Simulation summary

According to DFT (r2SCAN), orthorhombic Fe2SiP (Pmc2_1, No. 26) (spins alternating (100) planes) has a density of states N(E) averaged over approximately EF ± 0.2 eV of 0.790 states/eV per atom, a degree of spin polarisation around EF of -1.79 % and a largest local magnetic moment (spin contribution) of 1.325 μB. At the DFT (r2SCAN) level, InGaS3 (C2/m) shows an electron band mass of 0.15 m₀. According to DFT (PBEsol), tetragonal NbScS4 (I-4, No. 82) has a heat of formation of -1.0 eV per atom. At the PET-OMat-S (machine-learned potential) level, orthorhombic WTi (Cmmm, No. 65) (+2% biaxial strain in the (001) plane) shows a strain-induced change in total energy of 8.487 meV atom⁻¹ and an average in-plane normal stress (+ tensile, − compressive) of 4.280 GPa. At the RPBE level, FeCo2Ni (P4/mmm) (+2% uniaxial strain along [100]) shows a density of states N(E) averaged over approximately EF ± 0.2 eV of 0.864 states/eV per atom, a degree of spin polarisation around EF of -58.09 % and a largest local magnetic moment (spin contribution) of 2.541 μB. At the DFT (LDA) level, D023 Al3Zr (at 5 GPa) shows an average volume per atom of 16 Å³/atom. When Al3Zr (I4/mmm) at ambient pressure is measured, the volume is 17.34 Å³/atom (diffraction). At the DFT (LDA) level, trigonal Cd4SSe2Te (P3m1, No. 156) (+0.75% biaxial strain in the (0001) plane) shows a calculated band gap Eg of 0.0 eV. At the DFT (PBEsol) level, cubic perovskite MoPbO3 (at 4 GPa) shows a density of states N(E) averaged over approximately EF ± 0.2 eV of 0.391 states/eV per atom. According to DFT (r2SCAN), tetragonal Ti2PbBaO6 (P4/mmm, No. 123) (on the lattice of BaPbZr2O6) (remark: doubtful) has an electron band mass of 0.79 m₀. According to SevenNet-0 (machine-learned potential), cubic Co (Fm-3m, No. 225) has a VRH shear modulus G of 56.43 GPa, an E_Hill of 146.8 GPa, a C11 of 168.5 GPa, a C12 of 99.45 GPa, a C44 of 78.41 GPa and a Poisson's ratio from the Hill-averaged bulk and shear moduli of 0.300. Experiment gives it a Young's modulus of 199.7 GPa (β (fcc), 298 K), a C11 of 225 GPa (298 K), a C12 of 160 GPa (298 K), a C44 of 92 GPa (298 K) and a Poisson's ratio of 0.337 (β (fcc), 298 K). Experiment gives Co (ε, hexagonal, P63/mmc) a shear modulus of 76 GPa. According to DFT (PBEsol), Li2CuBi (Fm-3m) (at 16 GPa) (remark: without LO-TO splitting) has a highest optical phonon frequency at Γ of 440 cm-1. According to DFT (PBE), Ni16Zr6Si7 G-phase has a heat of formation of -0.8 eV per atom. At the DFT (PBEsol) level, Ruddlesden-Popper SnSr2O4 (I4/mmm, No. 139) (+2.4% biaxial strain in the (100) plane, other dimensions held) (remark: without LO-TO splitting) shows a highest optical phonon frequency at Γ of 690 cm-1. At the optB88-vdW level, Bi (P4/nmm) (at 1 GPa) (remark: doubtful) shows a mean Fermi velocity ⟨vF⟩ of 12.99 10⁵ m/s. At the DFT (r2SCAN) level, monoclinic CuLi2F4 (P2_1/c, No. 14) shows an avg. NN distance at the Li site (7 neighbors) of 2.163 angstrom. According to SevenNet-0 (machine-learned potential), monoclinic Al3YIn2N6 (Cm, No. 8) has a VRH shear modulus G of 64.23 GPa and an E_Hill of 168.2 GPa. At the DFT (r2SCAN) level, TiNb2N3 (C2/m) (remark: doubtful: it includes the strain energy of another functional's geometry) shows a heat of formation of -1.4 eV per atom. At the DFT (r2SCAN) level, L12 Ni3Ge (Pm-3m) (remark: without LO-TO splitting) shows a highest optical phonon frequency at Γ of 298 cm-1. At the Stillinger-Weber (force field) level, trigonal ZnCd2Se3 (P3m1, No. 156) (-0.75% biaxial strain in the (11-20) plane) shows a strain-induced change in total energy of 1.006 meV atom⁻¹ and an average in-plane normal stress (+ tensile, − compressive) of -0.842 GPa. At the DFT (LDA) level, Sc2B3N5 (C2) (remark: doubtful) shows an electron band mass of 1.33 m₀. At the DFT (PBE) level, trigonal Cd2MgO3 (P-3m1, No. 164) (+2% biaxial strain in the (0001) plane) shows a lowest zone-center optical phonon frequency (negative if imaginary) of 88.51 cm-1. At the CHGNet 0.3.0 (machine-learned potential) level, orthorhombic Mg3SeTe2 (Imm2, No. 44) shows a lowest zone-center optical phonon frequency (negative if imaginary) of 39.64 cm-1. According to DFT (PBEsol), spinel Ni3S4 (+3% uniaxial strain along [111]) has an average volume per atom of 15 Å³/atom. In the lab, unstrained Ni3S4 (Fd-3m) shows a volume of 15.10 Å³/atom (diffraction). According to PET-OMAD-S (machine-learned potential), HfTiGe2Si2 (F222) (-2.4% biaxial strain in the (001) plane) has a strain-induced change in total energy of 15.59 meV atom⁻¹ and an average in-plane normal stress (+ tensile, − compressive) of -6.981 GPa.